DFT results

InGa$_{2}$AlO$_{6}$ [R3, rhombohedral], R3 atomic arrangement with 54% mixed pairs by GGA-PBEsol → lattice constant a 5.069 Å, lattice constant c 13.59 Å, density 6.216 g/cm³, mean distance to the nearest neighbour 1.932 Å
Hg$_{2}$ZnTe$_{3}$ [C2, monoclinic], +1% isotropic strain within the (001) plane by GGA-PBE → lattice constant a 7.594 Å, lattice constant c 10.30 Å, density 7.288 g/cm³, mean distance to the nearest neighbour 2.713 Å, shortest distance from Zn to its first shell of neighbours 2.693 Å, longest distance from Zn to its first shell of neighbours 2.777 Å
Ta$_{2}$O$_{5}$ [Pmm2, orthorhombic], -0.8% uniaxial strain parallel to [010] by GGA-PBE → lattice constant a 3.865 Å, lattice constant b 7.357 Å, lattice constant c 6.252 Å, density 8.256 g/cm³, mean distance to the nearest neighbour 1.947 Å, shortest distance from O to its first shell of neighbours 1.931 Å; vs measured: unstrained Ta2O5 (phase not stated): density = 8.2 g/cm³ (given as specific gravity)
Fe$_{3}$NiP$_{2}$ [Pmc2$_{1}$, orthorhombic] by GGA-PBE → lattice constant a 3.544 Å, lattice constant b 6.514 Å, lattice constant c 5.733 Å
Ni2Ge [Pnma] by GGA-PBE → lattice constant a 5.158 Å, lattice constant b 3.839 Å, lattice constant c 7.274 Å, density 8.762 g/cm³, mean distance to the nearest neighbour 2.393 Å, shortest distance from Ni to its first shell of neighbours 2.375 Å
CdZnS$_{2}$ [R3m, rhombohedral] by GGA-PBEsol → lattice constant a 3.939 Å, lattice constant c 19.55 Å, density 4.589 g/cm³, mean distance to the nearest neighbour 2.370 Å, shortest distance from Cd to another atom 2.484 Å
Y$_{2}$Co$_{17}$C [C2/m, monoclinic] by GGA-PBE → lattice constant a 9.422 Å, lattice constant b 8.416 Å, lattice constant c 6.260 Å, β of the conventional cell 98.70 °
BaSnS$_{2}$ [P2$_{1}$/c, monoclinic], +3% isotropic strain within the (010) plane by LDA → lattice constant a 6.174 Å, lattice constant b 11.65 Å, lattice constant c 6.329 Å, density 4.713 g/cm³, mean distance to the nearest neighbour 2.666 Å, shortest distance from S to its first shell of neighbours 2.523 Å; vs measured: BaSnS2 (monoclinic, P21/c): a = 6.092, b = 12.162, c = 6.246 Å (P21/c setting, powder XRD, on the paper's own axes); unstrained BaSnS2 (monoclinic, P21/c): density = 4.65 g/cm³ (calculated from X-ray cell)
SrNiGe$_{2}$O$_{6}$ [C2/c, monoclinic] by PBE+U → lattice constant a 10.36 Å, lattice constant b 9.336 Å, lattice constant c 5.538 Å, β of the conventional cell 106.1 °
HfZrSi$_{2}$O$_{8}$ [I$\bar{4}$m2, tetragonal], +1.5% isotropic strain within the (001) plane by GGA-PBEsol → lattice constant a 6.706 Å, lattice constant c 5.933 Å, density 5.649 g/cm³, mean distance to the nearest neighbour 1.730 Å, shortest distance from Zr to its first shell of neighbours 2.159 Å, longest distance from Zr to its first shell of neighbours 2.249 Å
Ni5Ga3Ge2 [Cmcm] by GGA-PBE → lattice constant a 3.897 Å, lattice constant b 12.15 Å, lattice constant c 11.16 Å
CaCoNiP$_{2}$ [I$\bar{4}$m2, tetragonal] by GGA-PBEsol → lattice constant a 3.838 Å, lattice constant c 9.355 Å, density 5.295 g/cm³, mean distance to the nearest neighbour 2.386 Å, shortest distance from Ca to its first shell of neighbours 2.958 Å, longest distance from Ca to its first shell of neighbours 3.025 Å
SrFe$_{2}$P$_{4}$O$_{14}$ [P$\bar{1}$, triclinic], +3% isotropic strain within the (001) plane by GGA-PBEsol (remark: not the ground state) → lattice constant a 4.962 Å, lattice constant b 7.361 Å, lattice constant c 7.678 Å, density 3.401 g/cm³, mean distance to the nearest neighbour 1.626 Å, shortest distance from Fe to its first shell of neighbours 1.949 Å; vs measured: SrFe2P4O14 (P-1): a = 4.795, b = 7.108, c = 7.83 Å (diffraction, on the paper's own axes)
WSTe [R3m, rhombohedral] by PBE+D3(BJ) → lattice constant a 3.324 Å, lattice constant c 19.13 Å, density 9.345 g/cm³, mean distance to the nearest neighbour 2.523 Å
W$_{2}$MoS$_{5}$Se, two-dimensional (2D) nanosheet by GGA-PBEsol → lattice constant a 5.480 Å, lattice constant b 9.493 Å, mean distance to the nearest neighbour 2.408 Å, height between the outermost atoms 3.287 Å, shortest distance from S to its first shell of neighbours 2.392 Å, longest distance from S to its first shell of neighbours 2.401 Å
Ca$_{5}$Fe$_{2}$As$_{6}$ [Pbam, orthorhombic] by GGA-PBE → lattice constant a 11.44 Å, lattice constant b 13.19 Å, lattice constant c 4.085 Å